Calculated properties

Formula  Space group  System  Functional  Remark  Result  lab value
GaB3P4  Cm  -  PBEsol  doubtful: the gap is so narrow that the bands may be inverted  electron band mass 0.33 m₀  -
hcp aluminum  -  (0001) in-plane biaxial strain of +0.5%  PBE  -  lowest zone-center optical phonon frequency (negative if imaginary) 136.0 cm⁻¹  -
CuHgSBr  Pmma  (100) in-plane biaxial strain of +2%  PBE  -  electron band mass 0.30 m₀  -
Li3Al2  R-3m  -  r²SCAN  -  lattice constant a 4.439 Å; ρ_calc 1.546 g/cm3; average nearest-neighbor distance 2.720 Å; minimum distance from Al to its nearest neighbors 2.700 Å  a = 4.508, c = 14.259 Å
InSbTe3  P-1  -  PBE+D3(BJ)  -  E_form -0.2 eV/atom  -
PdPt2Ni2  Imm2  -  r2SCAN+rVV10  -  mean density of states in a window of roughly ±0.2 eV centred on EF 1.030 states/eV per atom; spin polarization near the Fermi level -65.24 %; highest spin moment of any atom 0.968 μ_B  -
ScZr2C3  I4/mmm  (110) in-plane biaxial strain of +1.5%  LDA  -  lattice constant a 3.278 Å; cell length c 14.04 Å; ρ_calc 5.799 g/cm3; average nearest-neighbor distance 2.293 Å; minimum distance from Zr to its nearest neighbors 2.293 Å; longest Zr bond length in the first coordination shell 2.346 Å  -
PtAg  P-6m2  -  PET-OMat-S (machine-learned potential)  -  volume 16 Å3/atom  -